Computed values

* CdGa2I2Br6 [P-3]: HSE06 theoretical minimum direct band gap 2.14 eV
* HgBr2 [P-3m1]: HSE06 theoretical band-gap energy 2.63 eV; vs lab value: HgBr2 (Cmc21): band gap = 3.5 eV (end member of Hg(BrxI1-x)2)
* beta-LiSn [I41/amd]: r2SCAN average volume per atom 21.2 Å³ per atom; vs lab value: LiSn (P2/m): volume = 20.53 Å³/atom (diffraction)
* Sr2MgH6 [P-3m1]: HSE06 theoretical minimum direct band gap 4.14 eV
* SrZn2As2 [I4/mmm], non-spin-polarized: r2SCAN heat of formation -0.74 eV/atom
* BiGeSbSe4 [R3m]: HSE06 theoretical band-gap energy 0.63 eV
* Ba2SrCd2As4 [C2/m]: r2SCAN+rVV10 D_calc 5.77 g/cm^3, decomposition energy ΔEd (compound minus competing phases) -5 meV atom⁻¹, E_coh per atom 3.42 eV/atom, electronic DOS g(EF) 0.06 per eV per atom
* AgAlSiSe4 [I-4]: r2SCAN net spin moment 0.00 μB/atom
* RbCdSb [Pnma]: HSE06+D3 heat of formation -0.47 eV/atom
* Li5VO2F4 [C2/m]: r2SCAN+U (remark: the magnetic order is undecided) maximum local moment m_max 1.45 μ_B, spontaneous magnetization 0.00 T
* NiCuSb [P63/mmc]: r2SCAN net spin moment 0.00 μB/atom
* KMg2Cd2As3 [P-4m2]: PBEsol average volume per atom 25.1 Å³ per atom